Simulation summary

[DFT-PBEsol] ordered Hf0.5Ti0.25Zr0.25Se1.75Te0.25, two-dimensional structure: formation energy from the elements = -1.19 eV/atom
[MACE-MPA-0+D3(BJ) (machine-learned potential)] monoclinic ordered BaSnHf1.5Zr0.5O6 (Cm): bulk modulus B0 = 148 GPa
[DFT-PBE] cubic SrTiO3 (Pm-3m), Cr substituting for Ti, 1 in 8: total spin magnetic moment of the cell = 2.001 μB, maximum atom-resolved spin moment = 1.836 μB
[DFT-PBEsol] orthorhombic Al2Cu(010) surface (Cmmm), d_slab = 11.6 Å: work function Φ = 4.50 eV
[DFT-PBEsol] CoFe (P21/m), (010) surface, 4.0 Å film (remark: doubtful: it includes the strain energy of another functional's geometry): γ_surf = 2.86 J/m2
[DFT-PBEsol] WMo2Si6 (C222), (001) surface, 6.6 Å film: work function Φ = 4.36 eV
[DFT-PBEsol] trigonal ordered Sn0.5Ge0.25Si0.25(11-20) surface (P3m1), H-terminated 8.6 Å slab: excess energy per unit surface area vs. the bulk and free H2 molecules = 0.062 J/m2
[DFT-PBE] orthorhombic CoFeAs2(100) surface (Pmn21), d_slab = 6.8 Å (remark: doubtful: it includes the strain energy of another functional's geometry): γ_surf = 1.95 J/m2
[DFT-PBE] CrPdSb2, film with its surfaces parallel to the (10-10) planes, with a thickness of about 7 Å: work function Φ = 4.65 eV
[DFT (LDA)] CSi3 (P3m1): average volume per atom = 14.4 Å3/atom
[DFT-PBE] bcc In, lead substitutional, 1 out of 32: unit cell dimension a = 3.827 Å, ⟨d⟩ from the doped site to its 8 NNs = 3.366 Å, per-atom volume change ΔV/V0 = 0.734 %
[DFT-PBEsol] trigonal Si2CGe (P3m1): electronic DOS in a window of about ±0.4 eV centered on the Fermi energy = 0.243 states/eV per atom
[rev-vdW-DF2] monoclinic Ti3WSi2Ge2 (Pm), arsenic-for-silicon substitution (next to 6 Si, 5 Ti and 1 W), 1 out of 8: electronic DOS in a window of about ±0.4 eV centered on the Fermi energy = 0.644 states/eV per atom
[DFT-r2SCAN] MnPtSb (F-43m), neutral Sb interstitial, 24-atom cell, from the pure elements (remark: doubtful: it includes the strain energy of another functional's geometry): formation enthalpy = 2.39 eV
[DFT (LDA)] omega-phase Zr(0001) surface, d_slab = 14.5 Å: work function Φ = 3.71 eV; vs observed: Zr (P63/mmc): work function = 4.09 eV
[DFT-PBEsol] trigonal Fe5CuSe6 (P-3m1), phosphorus-for-selenium substitution (site 3 of 3), doped with 16.7% phosphorus: electronic DOS in a window of about ±0.4 eV centered on the Fermi energy = 0.870 states/eV per atom, spin polarization ratio near the Fermi energy = -13.15 %, total spin magnetic moment of the cell = 2.677 μB, maximum atom-resolved spin moment = 1.249 μB
[DFT-PBE] PdTe2, film with its surfaces parallel to the (10-10) planes, approx. thickness 11 Å, S instead of the outermost Te: electronic DOS in a window of about ±0.2 eV centered on the Fermi energy = 0.420 states/eV per atom
[DFT-PBE] tetragonal SrSnO3 (I4/mcm): crystallographic density Dx = 6.163 g/cm3, nearest-neighbor distance averaged over all atoms = 2.186 Å, unit cell dimension a = 5.734 Å, cell parameter along the c axis = 8.336 Å, avg. distance from Sn to its 6 NNs = 2.081 Å; vs observed: SrSnO3 (perovskite, Pnma): density = 6.434 g/cm³ (from unit-cell volume)
[MACE-MPA-0 (machine-learned potential)] rhombohedral GaAuTe2 (R3m): lowest optical-branch frequency at the BZ center (negative for an imaginary mode) = 29.89 cm⁻¹
[DFT-PBEsol] monoclinic ordered Ge0.5Si0.5O2 (P21/c), neutral silicon vacancy, 36-atom supercell (remark: doubtful: the moment doesn't fit the electron count, so bands are partly filled on this k-mesh): total spin magnetic moment of the cell = 3.469 μB, maximum atom-resolved spin moment = 0.282 μB
[DFT-PBE] Cu7AgCd4 (Amm2) (remark: doubtful: the cell and its end members may not have kept one structure): mixing enthalpy with respect to P63/mmc Cu2Cd and P63/mmc Ag2Cd = 14.36 meV per atom
[DFT-PBEsol] monoclinic ordered Al0.5Ga0.5As0.5Sb0.5 (Pm): mixing enthalpy with respect to P3m1 Ga2AsSb and P3m1 Al2AsSb = 4.232 meV per atom
[DFT-PBEsol] CdMg2ZnTe4 (Pm): mean high-frequency relative permittivity = 6.959, isotropically averaged refractive index n(λ → ∞) = 2.638
[SevenNet-0 (machine-learned potential)] monoclinic CuNa2F4 (P21/c): average volume per atom = 12.8 Å3/atom; vs observed: volume = 12.26 Å³/atom (diffraction)
[DFT-PBEsol] monoclinic Au5Li2(100) surface (C2/m), d_slab = 14.0 Å: nearest-neighbor distance averaged over all atoms = 2.722 Å, film thickness measured between the outermost atomic centers = 13.13 Å, shortest nearest-neighbor distance = 2.658 Å
[DFT-r2SCAN] rhombohedral Ga2CO (R3m): theoretical energy band gap = 0.00 eV
[r2SCAN+D3(BJ)] BiSbI6 (P312), sheet, 2 layers: ionization potential (IP) = 6.35 eV
[DFT-r2SCAN] orthorhombic W2TaTi (Cmm2): electronic DOS in a window of about ±0.2 eV centered on the Fermi energy = 1.034 states/eV per atom, Fermi velocity averaged over the Fermi surface = 3.846 10⁵ m/s
[DFT-PBE] ZnSnO3 (C2/m): theoretical min. direct gap = 0.922 eV; vs observed: ZnSnO3 (R-3): band gap = 3.7 eV (powder, optical absorption)
[r2SCAN+D4] tetragonal ZnBaAsF (P4/nmm), neutral arsenic vacancy, 32-atom supercell: theoretical max. energy gap near EF = 0.845 eV, theoretical energy of the lowest unoccupied state relative to the highest occupied state = 0.000 eV
[DFT-r2SCAN] tetragonal Sn4PbSe5(100) surface (I4/mmm), d_slab = 4.3 Å: ionization potential (IP) = 4.99 eV
[DFT-PBE] monoclinic Zn6SSe5(010) surface (Cm), d_slab = 12.1 Å: ionization potential (IP) = 5.75 eV